Simulation summary

Compound	Space group	System	Functional	Result	expt.
Ba$_2$BiPbO$_6$	C2/m	-	DFT-PBE	unit-cell edge length a 10.70 Å; lattice constant b 6.173 Å; lattice parameter c 6.216 Å; crystallographic density D$_x$ 7.813 g cm⁻³; mean nearest-neighbor separation 2.307 Å; lattice parameter β (conventional cell) 125.4 °	-
NaLiFe$_2$F$_6$	Amm2	-1% uniaxial strain along [100]	DFT-PBEsol	unit-cell edge length a 7.326 Å; lattice constant b 2.841 Å; lattice parameter c 10.21 Å; crystallographic density D$_x$ 3.994 g cm⁻³; mean nearest-neighbor separation 2.069 Å; minimum distance from F to its nearest neighbors 2.025 Å	-
Mg2SnGeO6	Cm	+1.6% biaxial strain in the (100) plane	DFT-PBEsol	unit-cell edge length a 12.63 Å; lattice constant b 3.199 Å; lattice parameter c 6.090 Å; crystallographic density D$_x$ 4.644 g cm⁻³; mean nearest-neighbor separation 1.879 Å; minimum distance from Ge to its nearest neighbors 1.719 Å	-
PdNi$_6$Al	P4/mmm	-0.8% biaxial strain in the (001) plane	DFT-PBEsol	unit-cell edge length a 3.533 Å; lattice parameter c 7.143 Å; crystallographic density D$_x$ 9.041 g cm⁻³; mean nearest-neighbor separation 2.484 Å; minimum distance from Pd to its nearest neighbors 2.499 Å; distance from Pd to its farthest first-shell neighbor 2.545 Å	-
LaB$_2$O$_4$Cl	P-1	at 4 GPa	DFT-PBEsol	unit-cell edge length a 4.190 Å; lattice constant b 6.518 Å; lattice parameter c 7.848 Å; crystallographic density D$_x$ 4.274 g cm⁻³; mean nearest-neighbor separation 1.649 Å; minimum distance from La to its nearest neighbors 2.375 Å	LaB2O4Cl (P-1): a = 4.235, b = 6.622, c = 8.193 Å (diffraction, on the paper's own axes)
double perovskite barium calcium tungsten oxide	Fm-3m	-	DFT-PBEsol	unit-cell edge length a 8.387 Å; crystallographic density D$_x$ 6.694 g cm⁻³; mean nearest-neighbor separation 2.171 Å; minimum distance from Ca to its nearest neighbors 2.265 Å; distance from Ca to its farthest first-shell neighbor 2.265 Å	a = 8.388 Å
Ba$_2$BiTaO$_6$	R-3	-	DFT-PBE	unit-cell edge length a 6.148 Å; lattice parameter c 14.85 Å; crystallographic density D$_x$ 7.796 g cm⁻³; mean nearest-neighbor separation 2.196 Å; d$_{min}$(Bi–any atom) 2.365 Å	-
YTaN$_2$F$_2$	P-4m2	-	DFT-PBE	unit-cell edge length a 3.670 Å; lattice parameter c 5.579 Å; crystallographic density D$_x$ 7.421 g cm⁻³; mean nearest-neighbor separation 2.102 Å	-